PBEsol+D3(BJ) gives a (11-20) slab of Cl3 Cs1 Mg1 (with a thickness of about 7 Å, orientation given in the ordered crystal's own axes) an IP of 6.78 eV.

PET-MAD-S 1.6+D3(BJ) (machine-learned potential) predicts that Ga1 In1 S2 (space group P6_3mc) has an average volume per atom of 23.8 Å³ per atom.

DFT-PBE gives Co_i^0 in Co2 Ni1 Si6 (space group P-3m1) (calculated in a cell of 36 atoms) a mean density of states in a window of roughly ±0.4 eV centred on EF of 0.241 states/eV per atom.

DFT (r2SCAN) gives a (110) slab of C2 Hf1 Zr1 (space group P4/mmm) (7.0-Å-thick slab) (remark: doubtful: it includes the strain energy of another functional's geometry) a surface energy γ of 1.80 J/m^2.

DFT (LDA) gives a freestanding sheet of Br1 P1 W1 (space group R3m) (5L) (remark: doubtful) a work function φ of 5.82 eV.

DFT-PBE predicts that a neutral Se vacancy in Pb4S3Se (space group R-3m) (32-atom cell) (remark: doubtful) has a total magnetic moment per cell of 0.117 μB and a maximum spin magnetic moment on a single atom of 0.016 μB.

WC predicts that a (110) slab of CsCl-type MgSc (10.1-Å-thick slab) (remark: doubtful: it includes the strain energy of another functional's geometry) has a surface energy γ of 1.13 J/m^2.

DFT-PBE gives a freestanding sheet of Bi1 Sb5 Se6 Te3 a conduction band minimum below the vacuum level of 4.77 eV.

PBE+D3(BJ) gives a freestanding sheet of Br2 Cl1 Ni2 P1 (space group Pmm2) (1L) (remark: doubtful) a cleavage energy of 0.30 J/m^2.

DFT-PBEsol gives P_Se (13-fold site) in La4 O4 Se3 (space group Amm2) (1-in-9 replacement) (remark: doubtful) a total magnetic moment per cell of 0.333 μB and a maximum spin magnetic moment on a single atom of 0.060 μB.

DFT-PBE predicts that C_N (site 2 of 3) in Al5 N6 Sc1 (space group R32) (8.33% C doping) has a cell parameter a of 5.887 Å, a unit-cell edge length c of 12.84 Å, a mean dopant-site bond length (CN = 5) of 2.066 Å and a lattice volume change on a per-atom basis of 1.427 %.

RPBE gives C_i^0 in C2 Si1 Sn1 (space group P3m1) (vs. pure elements, 36 atoms/cell) (remark: doubtful: it includes the strain energy of another functional's geometry) an energy of formation of 4.00 eV.

DFT-PBEsol predicts that a (11-20) slab of B1 Nb1 Si2 (space group R3m) (7.8-Å-thick slab) has a mean density of states in a window of roughly ±0.2 eV centred on EF of 0.532 states/eV per atom.

DFT-PBEsol gives the (100) surface of SiGeO4 (space group P21) (4.4 Å film) a distance between the top and bottom atomic planes of the slab of 2.337 Å and a smallest interatomic separation of 1.615 Å.

DFT (LDA) gives Ca3MgOF6 (space group Pmn21) a formation energy from the elements of -3.83 eV atom⁻¹.

rev-vdW-DF2 gives a freestanding sheet of S2 Se2 Sn1 Zr1 (space group P2/m) (2L) a work function φ of 6.31 eV.

DFT (LDA) predicts that a (010) slab of monoclinic ZrO2 (10.4-Å-thick slab) (remark: doubtful: the cell's symmetry or starting geometry may have kept it from a lower structure) has a theoretical band-gap energy of 2.08 eV. Experiment gives bulk ZrO2 (P21/c) a band gap of 5.5 eV.

DFT-PBE gives a (10-10) slab of delta′-NbN (space group P6_3/mmc) (5.1-Å-thick slab) (remark: doubtful: it includes the strain energy of another functional's geometry) a surface energy γ of 2.25 J/m^2.

DFT-PBE predicts that Te_Se^0 in Pb2 Se1 Te1 (space group R-3m) (calculated in a cell of 32 atoms) has an average outward displacement of the defect's nearest neighbors of 0.091 Å and a maximum change in position of a host atom of 0.101 Å.

SevenNet-0 (machine-learned potential) gives Cd1 Mg1 O3 Zn1 (space group Cm) a formation energy from the elements of -1.71 eV atom⁻¹.

r²SCAN+rVV10 gives a freestanding sheet of Mo1 S3 Se1 W1 (space group Pm) (1L) (remark: doubtful) an IP of 6.05 eV.

MACE-MPA-0 (machine-learned potential) predicts that the (110) surface of RuCoSi4 (space group C2/m) (3.6 Å film) has a surface energy γ of 1.67 J/m^2.

DFT-PBE gives the (010) surface of β-AuSe (space group C2/m) (3.7 Å film) a mean density of states in a window of roughly ±0.2 eV centred on EF of 0.227 states/eV per atom.

DFT-PBE gives a (111) slab of antifluorite Mg2Si (7.3-Å-thick slab) an IP of 3.40 eV.

LDA (VWN) gives a (111) slab of L12 Pd3Fe (8.8-Å-thick slab) (remark: doubtful: it includes the strain energy of another functional's geometry) a surface energy γ of 1.93 J/m^2.

DFT-PBEsol gives a neutral Se vacancy (site 2 of 4) in a sheet of TaNbWSe4S2 (27-atom cell, from the pure elements) an energy of formation of 2.78 eV.

DFT-PBEsol predicts that L12 MnPt3 (space group Pm-3m) has a formation energy from the elements of -0.31 eV atom⁻¹.

vdW-DF-cx gives V_Hf^0 (site 1 of 2) in Ge1 Hf2 O8 Si1 (space group I-4) (calculated in a cell of 24 atoms) a theoretical largest gap near EF of 3.531 eV and a theoretical occupied-unoccupied gap of 0.000 eV.

DFT-PBE gives the (11-20) surface of ZnSiN2 (space group R3m) (9.3 Å film) an IP of 5.42 eV.

RPBE gives Ru_Ge^0 in Ge1 Ru4 Si3 (space group R3) (vs. pure elements, 32 atoms/cell) (remark: doubtful: it includes the strain energy of another functional's geometry) an energy of formation of 1.94 eV.

DFT-PBEsol gives V_P^0 in a sheet of Cl2 Cu2 P2 W1 (vs. pure elements, 28 atoms/cell) an energy of formation of 1.53 eV.

DFT-PBEsol gives a (100) slab of As4 B1 V1 Zn2 (space group I-4) (5.3-Å-thick slab) an IP of 4.82 eV.